DFT-HSE06 predicts that BaIrNiZn in R3m, No. 160 has a formation energy per atom of -0.2 eV atom⁻¹.
HISS gives Pd4Ag3 in I4/mmm, No. 139 a density of states within about 0.2 eV of the Fermi energy of 0.326 states/eV per atom.
DFT-PBEsol predicts that K2LiScI2Br4 in I4/m, No. 87 ((110)-plane biaxial strain: +1.5%) has an energy difference ΔE with respect to the unstrained lattice of 1.445 meV per atom and a half-trace of the in-plane stress tensor (compression negative) of 0.483 GPa.
GW (G0W0@r2SCAN) gives cubic CaF2 (uniaxial ε_[111] = -2.25%, ε⊥ = 0) a calculated band gap of 11.0 eV. Measurements on unstrained CaF2 (Fm-3m) find a band gap of 12.0 eV.
r2SCAN+rVV10 predicts that VPb2I6 in C2/m, No. 12 has a formation energy per atom of -1.0 eV atom⁻¹.
r2SCAN+rVV10 predicts that Y2AuGe in Amm2, No. 38 has a volume of 23 Å³/atom.
DFT-r2SCAN gives AgAlGeO4 in I-4, No. 82 (remark: doubtful: two programs disagree under PBEsol) a κL perpendicular to c at room temperature of 2.883 W/m·K.
LAK gives Co2PtNiAlSi in I212121 a density of states within about 0.4 eV of the Fermi energy of 0.757 states/eV per atom.
DFT-PBEsol predicts that BaSrH3I in C2/m has an aggregate shear-wave velocity VS of 2.035 km s⁻¹ and an elastic Debye temperature θD of 245.3 K.
rVV10 predicts that InSb3SeTe5 in R3m, No. 160 has a volume of 33 Å³/atom.
PET-OMat-S (machine-learned potential) predicts that Zr2InN in P63/mmc, No. 194 (uniaxial ε_[0001] = +1.5%, ε⊥ = 0) (remark: without LO-TO splitting) has a highest-frequency Γ mode without LO–TO splitting of 496 cm⁻¹.
r2SCAN0 predicts that LaHBrI in R3m (at 1.5 GPa) has a calculated direct gap Eg,dir of 5.396 eV.